Computed values

DFT (LDA) predicts that GdB$_6$ (gadolinium hexaboride) (Pm$\bar{3}$m) (remark: doubtful) has a density of states within about 0.2 eV of the Fermi level of 0.118 states/eV per atom and a spin polarisation near the Fermi level of 7.78 %.
DFT-PBEsol gives FeCo$_2$Ni (P4/mmm) a volume of 10.7 Å³/atom.
DFT-PBEsol gives ordered CuGa$_{0.5}$Al$_{0.5}$O$_2$ (P2/m) a volume of 10.4 Å³/atom.
DFT-PBEsol predicts that TaMoC$_2$ (R$\bar{3}$m) has a density of states within about 0.2 eV of the Fermi level of 0.436 states/eV per atom and a mean Fermi velocity of 5.912 10⁵ m/s.
DFT-PBEsol gives Mn$_2$AsCl (Cm) (on the lattice of Mn2PCl) a theoretical band gap of 0.00 eV.
MACE-MPA-0 (machine-learned potential) predicts that ordered W$_{0.25}$Mo$_{0.75}$Co (P$\bar{6}$m2) has an elastic constant C44 of 47.44 GPa, a Poisson's ratio (Hill average) of 0.403, a longitudinal speed of sound in a polycrystal of 5.293 km/s, a transverse speed of sound in a polycrystal of 2.135 km/s and an elastic Debye temperature of 304.8 K.
DFT-PBEsol predicts that ScPb2TaS6 (Fm-3m) (remark: doubtful: the gap is so narrow that the bands may be crossed or inverted) has a theoretical band gap of 0.13 eV.
DFT-PBE predicts that γ′-Fe$_4$C (Pm$\bar{3}$m) has a lowest optical phonon at the zone centre (negative if imaginary) of 153.8 cm⁻¹.
PET-OMAD-S (machine-learned potential) predicts that lanthanum zirconate pyrochlore has a volume of 14.5 Å³/atom. Measurements on La2Zr2O7 (Fd-3m) find a volume of 14.35 Å³/atom (diffraction).
DFT-PBEsol predicts that L10 PtPd (-0.5% biaxial strain in the (001) plane) has a volume of 14.7 Å³/atom.
PBE+D3(BJ) predicts that NaLi2F3 (Immm) has a hole mass (harmonic mean over directions) of 2.316 m_e.
HSE06@PBE gives Ba$_2$SrSn$_3$O$_9$ (P4/mmm) (-1.5% biaxial strain in the (001) plane) a theoretical smallest direct gap of 3.640 eV.
WC gives CaMgNCl (I$\bar{4}$m2) a hole mass (harmonic mean over directions) of 1.124 m_e.
DFT-PBE gives MnPtSb (F$\bar{4}$3m) a density of states within about 0.2 eV of the Fermi level of 0.306 states/eV per atom, a mean Fermi velocity of 7.041 10⁵ m/s, a spin polarisation near the Fermi level of 65.22 %, a shear modulus (Hill average) of 29.10 GPa, a Young's modulus (Hill average) of 80.25 GPa and an elastic constant C11 of 137.1 GPa.
DFT-PBE gives GaB$_5$P$_6$ (P31m) a hole mass (harmonic mean over directions) of 0.338 m_e, a shear modulus (Hill average) of 127.1 GPa, a Young's modulus (Hill average) of 293.6 GPa, an elastic constant C11 of 326.1 GPa and an elastic constant C12 of 63.06 GPa.
HSEsol predicts that MoSTe (R3m) has a theoretical smallest direct gap of 1.802 eV.
DFT-PBEsol predicts that ordered PtIn$_{1.5}$Ga$_{0.5}$ (P$\bar{4}$m2) (at 3 GPa) has a theoretical band gap of 0.00 eV.
DFT (LDA) predicts that a sheet of ZrSnSe4 has a density of states within about 0.2 eV of the Fermi level of 0.209 states/eV per atom.
DFT-PBEsol gives LiMgIn$_2$ (F$\bar{4}$3m) (at 1.5 GPa) a density of states within about 0.2 eV of the Fermi level of 0.479 states/eV per atom and a mean Fermi velocity of 9.217 10⁵ m/s.
PBE+D3(BJ) predicts that Sn$_3$ZnO$_4$ (Fmm2) has an energy relative to the Pmm2 order with 35% unlike pairs of -9.389 meV/atom.
DFT-PBE gives ordered ZnS$_{0.5}$Se$_{0.5}$ (P$\bar{4}$m2) a formation energy of -0.75 eV/atom.
DFT-HSE06 predicts that SiBr3 (C2/m) (+1.12% shear strain between [100] and [010]) has a theoretical smallest direct gap of 5.125 eV.
DFT-PBEsol gives IrCo$_2$Ni (P$\bar{6}$m2) a magnetic moment of 1.11 μB/atom.
DFT-r2SCAN gives TiWAl$_6$ (C2/m) (+1.5% uniaxial strain along [010]) a lattice constant a of 9.183 Å, a lattice constant b of 3.834 Å, a lattice constant c of 7.584 Å, a density of 5.369 g/cm³, a mean distance to the nearest neighbour of 2.693 Å and a shortest distance from Ti to its first shell of neighbours of 2.694 Å.